Calculated properties

| crystal | symmetry | system | method | remark | atomic volume [Å³/atom] | observed |
|---|---|---|---|---|---|---|
| SnVS4 | Cmmm, orthorhombic | - | PET-OMat-S (machine-learned potential) | - | 21.0 | - |
| VMoW2S8 | Pmm2, orthorhombic | - | PBE+D3(BJ) | - | 17.1 | - |
| alpha-MnTe | P63/mmc | -2% biaxial strain in the (0001) plane | DFT (LDA) | - | 21.0 | unstrained MnTe (P63/mmc): volume = 25.25 Å³/atom (diffraction) |
| ZrNb3N4 | Pm-3m, cubic | - | MACE-MPA-0 (machine-learned potential) | - | 11.4 | - |
| ZnCoNiSi | F-43m, cubic | at 6 GPa | SCAN | - | 10.8 | - |
| W3MoS8 | Imm2 | -3% uniaxial strain along [100] | DFT (LDA) | - | 16.6 | - |
| YNbO4 | Cmmm | - | PET-OMat-S (machine-learned potential) | - | 13.7 | YNbO4 (C2/c): volume = 12.36 Å³/atom (diffraction) |
| WSeS | P-3m1, trigonal | - | PET-OMAD-S+D3(BJ) (machine-learned potential) | - | 17.6 | - |
| Ni2PtCo | Pmm2, orthorhombic | - | DFT-PBEsol | - | 11.8 | - |
| ZrNb3O8 | I-42m, tetragonal | -1.5% biaxial strain in the (110) plane | MACE-MPA-0 (machine-learned potential) | - | 11.3 | - |
| WVTiGe6 | P2, monoclinic | - | RPBE | - | 15.8 | - |
| Ni2SeO | P4/mmm | at 5 GPa | LAK | doubtful | 13.3 | - |
| NiIrPd2Ge2 | P-6m2, hexagonal | - | MACE-MPA-0 (machine-learned potential) | - | 14.3 | - |
| ZrMoC2 | P3m1, trigonal | - | PET-OMAD-S (machine-learned potential) | - | 13.2 | - |
| Ti2MgO4 spinel | Fd-3m, cubic | -2.4% biaxial strain in the (001) plane | DFT-PBEsol | - | 10.5 | - |
| ordered Sn0.5Ge0.5 | P63/mmc, hexagonal | - | DFT-r2SCAN | - | 24.1 | - |